Simulation summary

At the PBEsol level, Cs6AgAu3I2 (I4mm) (remark: doubtful) shows a relative permittivity ε_r (electronic contribution, averaged over directions) of 5.219 and a long-wavelength index of refraction (isotropic average) of 2.284. According to r2SCAN, RbAgF5 (C2/m) (remark: doubtful: two programs disagree under PBEsol) has a unit-cell edge length a of 9.278 Å, a unit-cell parameter c of 6.257 Å and a mean distance d_avg of the 14 nearest atoms from the Rb site of 3.115 Å. According to r2SCAN, ordered MgSe0.5Te0.5 (R-3m) (+0.5% uniaxial strain parallel to [1-100]) has a volume per atom of 23 Å^3/atom. At the GW (G0W0 from r2SCAN) level, MgZn2Sn3O6 (Fmm2) shows a calculated bandgap energy of 2.7 eV. At the PET-OMat-S (machine-learned potential) level, WIr2Ga (P4/mmm) shows an E_f of -0.4 eV/atom. At the r2SCAN level, HfTiAuCu (P4mm) shows a DOS near E_F (about ±0.4 eV) of 0.521 states/eV per atom. At the optB88-vdW level, Cu2GeS3 (Imm2) shows a DOS near E_F (about ±0.2 eV) of 0.087 states/eV per atom. According to PBEsol, Cs3AuI2 (I4/mmm) has a frequency of the lowest Γ-point optical mode (negative values denote imaginary frequencies) of 15.32 1/cm, a relative permittivity ε_r (electronic contribution, averaged over directions) of 3.145, a long-wavelength index of refraction (isotropic average) of 1.774 and a birefringence Δn (n_e − n_o) of -0.001. At the HSE06 level, Y2MgAl (P4/mmm) shows a DOS near E_F (about ±0.2 eV) of 0.464 states/eV per atom, a ⟨v_F⟩ of 4.247 10⁵ m/s, a Voigt–Reuss–Hill shear modulus of 37.16 GPa, an E_VRH of 90.75 GPa, a C11 of 80.37 GPa and a C12 of 39.82 GPa. According to AM05, Ti2NbAl2 (Amm2) has a DOS near E_F (about ±0.2 eV) of 0.884 states/eV per atom. At the PET-MAD-S 1.6 (machine-learned potential) level, NaLiTe (P42/mmc) shows a frequency of the lowest Γ-point optical mode (negative values denote imaginary frequencies) of 57.99 1/cm. Measurements on SnSe0.75S0.25 (alloy, Pnma) find a band gap of 0.94 eV (300 K). At the HSE06 level, ordered SnSe0.75S0.25 (Cm) shows a calculated bandgap energy of 1.1 eV.